First-principles data

compound & space group & case & method & remark & result & expt. \\
\hline
Sn4CdSe2Te3 & R3m & - & M06-HF & - & calculated smallest direct gap 4.480 eV & - \\
CsRbCu2SSe & Amm2 & - & GGA-PBEsol & - & calculated smallest direct gap 1.432 eV & - \\
cadmium metasilicate (CdSiO3) & No. 148 & - & GGA-PBEsol & - & calculated smallest direct gap 2.562 eV & CdSiO3 (P21/c): band gap = 5.1 eV (powder, 10 K, synchrotron UV-VUV luminescence excitation edge) \\
Pb2Zn2SnSe5 & No. 160 & on the lattice of Pb2Cd2SnSe5 & GGA-PBEsol & doubtful: the gap is so narrow that the bands may be crossed or inverted & calculated smallest direct gap 0.434 eV & - \\
SiSn & P3m1 & - & WC & doubtful: the gap is so narrow that the bands may be crossed or inverted & calculated smallest direct gap 0.040 eV & - \\
LiTaTe2 & No. 194 & - & optB88-vdW & - & calculated smallest direct gap 0.753 eV & - \\
Ga3N2Sb & No. 155 & - & rVV10 & - & calculated smallest direct gap 1.137 eV & - \\
MgSnC2N4 & R-3m & - & GGA-PBEsol & - & calculated smallest direct gap 2.132 eV & - \\
C5FeSe5 & No. 15 & +2% biaxial strain in the (100) plane, other dimensions held & rVV10 & - & calculated smallest direct gap 1.560 eV & - \\
HfSnS2Se2 & No. 164 & - & r2SCAN+D3(BJ) & - & calculated smallest direct gap 1.599 eV & - \\
IAtCl2 & P-1 & - & HSE06+D3 & - & calculated smallest direct gap 1.507 eV & - \\
Li2CdSiTe4 & No. 121 & -0.75% uniaxial strain along [001] & HSE & - & calculated smallest direct gap 2.105 eV; energy relative to the unstrained cell 0.130 meV/atom; uniaxial stress, positive in tension -0.174 GPa & - \\
Tl2Ni3Se4 & No. 69 & +3.6% shear strain between [010] and [100] & r²SCAN & - & calculated smallest direct gap 0.311 eV & - \\
NaAu3ZrTe4 & No. 111 & -2.4% biaxial strain in the (100) plane & DD-r2SCANH & - & calculated smallest direct gap 1.484 eV & - \\
POI3 & No. 31 & +1.5% uniaxial strain along [001] & HSE06+D3 & doubtful: the differences between the cells may be largely numerical noise or rounding & calculated smallest direct gap 3.263 eV & - \\
BiGaSeO6 & No. 149 & - & r²SCAN & doubtful: two programs disagree under PBEsol & calculated smallest direct gap 2.126 eV & - \\